[PET-OMat-S (machine-learned potential)] Ni3CoB2 (No. 42), uniaxial [001] strain of -3%: ΔE vs. the undeformed cell = 9.009 meV/atom, σ_uniaxial (tensile > 0) = -11.25 GPa
[PBE] MnMo2B2 (No. 127): lattice parameter along the a axis = 5.816 Å, unit cell dimension c = 3.136 Å
[HSE06@PBE] Al2YLaO6 (No. 121), uniaxial [100] strain of -1.6%: theoretical smallest valence-to-conduction band gap at the same k-point = 5.353 eV
[PET-OMat-S (machine-learned potential)] TiSiN2O (P21), +4.5% biaxial strain in the (001) plane: ΔE vs. the undeformed cell = 28.62 meV/atom, direction-averaged in-plane stress σip (positive for tension) = 7.416 GPa
[CHGNet 0.3.0 (machine-learned potential)] MgSO (No. 160), (0001) plane strained biaxially by +1.6%: average volume per atom = 14.5 Å3/atom
[LDA] MoSeS (P-3m1): theoretical band gap = 0.56 eV; vs experiment: MoSeS (P3m1): band gap 1.96 eV (film, 1 layer, 13 K, scanning tunnelling spectroscopy)
[r2SCAN+D4] ZnMgO2 (No. 8): theoretical smallest valence-to-conduction band gap at the same k-point = 2.211 eV; vs experiment: ZnMgO2 (alloy, P63mc): band gap 4.5 eV (film)
[PBEsol] AgLiSe (No. 216), at the lattice parameters of LiAgS: shear modulus (VRH average) = 16.79 GPa, Young's modulus (Voigt–Reuss–Hill average) = 47.52 GPa, single-crystal elastic constant C11 = 112.2 GPa, single-crystal elastic constant C12 = 83.99 GPa, single-crystal elastic constant C44 = 18.87 GPa
[GFN1-xTB (tight binding)] SiGe7 (No. 38): average volume per atom = 24.0 Å3/atom
[PBE+D3(BJ)] CdZn2As2 (P-42m), on the lattice of CdZn2P2 (remark: doubtful): density of states within about 0.2 eV of the Fermi energy = 0.118 states/eV per atom
[PBEsol] Ti2CSi (No. 25), (001) plane strained biaxially by +1.6%: average volume per atom = 13.6 Å3/atom
[PBE] GaInS2 (No. 187): mh* (harmonic average over directions) = 0.346 m_e
[PET-OMat-S+D3(BJ) (machine-learned potential)] BaCaTi2O6 (Fm-3m), +2.4% biaxial strain in the (001) plane: ΔE vs. the undeformed cell = 14.31 meV/atom, direction-averaged in-plane stress σip (positive for tension) = 7.457 GPa
[PBEsol] NiCoTiSi6 (No. 156), uniaxial [1-100] strain of +2%: mean strain normal to the load axis = -0.661 %
[PBE] Ni3PtGe2Si2 (No. 6): density of states within about 0.2 eV of the Fermi energy = 0.297 states/eV per atom
[MACE-MPA-0 (machine-learned potential)] InGa2PAs2 (I-4m2): K0 = 64 GPa
[r2SCAN] VCaCsF6 (No. 74): highest spin magnetic moment among all atomic sites = 1.850 μB
[r2SCAN] WTe2, freestanding sheet, +0.8% in-plane uniaxial strain perpendicular to the shortest lattice vector: theoretical smallest valence-to-conduction band gap at the same k-point = 1.297 eV
[HSE06@PBE] β-GaS (No. 194): theoretical smallest valence-to-conduction band gap at the same k-point = 2.548 eV; vs experiment: smallest direct gap 3.1 eV (hexagonal layered)
[PBEsol] Cu6MoNb (No. 187), under 4 GPa: theoretical band gap = 0.00 eV
[PBEsol+SOC] SnS2 (No. 227) (remark: doubtful: it includes the strain energy of another functional's geometry): enthalpy of formation = -0.44 eV atom⁻¹; vs experiment: SnS2 (P-3m1): formation enthalpy -154 kJ/mol (298 K)
[LDA] Na2Tl2PBr (No. 99): lowest zone-centre optic mode frequency (negative when imaginary) = -47.55 cm⁻¹
[PBE] Al4W (No. 8), (010) plane strained biaxially by -0.5% (remark: doubtful): density of states within about 0.4 eV of the Fermi energy = 0.283 states/eV per atom
[mBJ] Zn3S2Se (No. 146): theoretical band gap = 3.33 eV
[PBEsol] BaGe (Cmcm), on the lattice of BaPb: theoretical band gap = 0.00 eV
[PBEsol] TiMoPt3Co3 (P-4m2): total magnetic moment per atom = 0.15 μB/atom
[PBE] SiGe (No. 38): theoretical density = 3.804 g/cm^3, average nearest-neighbour interatomic distance = 2.414 Å, lattice parameter along the a axis = 3.962 Å, cell length b = 7.923 Å, unit cell dimension c = 11.20 Å, mean bond length between the Ge site and its 4 nearest neighbours = 2.439 Å
[PET-OMAD-S (machine-learned potential)] Pb3S2Se (No. 139), uniaxial [001] strain of +1.5%: ΔE vs. the undeformed cell = 2.257 meV/atom, σ_uniaxial (tensile > 0) = 1.752 GPa
[PET-OMAD-S (machine-learned potential)] SnGeSe2 (No. 166), (0001) plane strained biaxially by +1%: average volume per atom = 23.9 Å3/atom
[PBEsol] L12 PdAu3 (Pm-3m), +3% uniaxial strain along [001], other dimensions held: average nearest-neighbour interatomic distance = 2.848 Å, shortest bond length from Pd to its first coordination sphere = 2.848 Å, maximum first-shell Pd–neighbour separation r_max = 2.891 Å
[SCC-DFTB (tight binding)] Si (Ia-3): shear modulus (VRH average) = 59.27 GPa, Young's modulus (Voigt–Reuss–Hill average) = 148.6 GPa, energy relative to the C2/m phase = 104.9 meV/atom, Poisson's ratio (Hill) = 0.254, Vickers hardness predicted by an empirical model = 8.949 GPa, vL (polycrystal) = 8.447 km/s; vs experiment: Si (Fd-3m): Poisson's ratio 0.279, Vickers hardness 11.7 GPa (175 g load), longitudinal speed of sound 8.4 km/s (298 K); Si (diamond, Fd-3m): shear modulus 67 GPa (298 K, in the (111) plane); Si (phase not stated): Young's modulus 160 GPa (polycrystal, microscale structure)
[PBEsol] EuZnSi (Immm), +1.6% biaxial strain in the (100) plane, other dimensions held: average nearest-neighbour interatomic distance = 2.669 Å, shortest bond length from Eu to its first coordination sphere = 3.179 Å, maximum first-shell Eu–neighbour separation r_max = 3.229 Å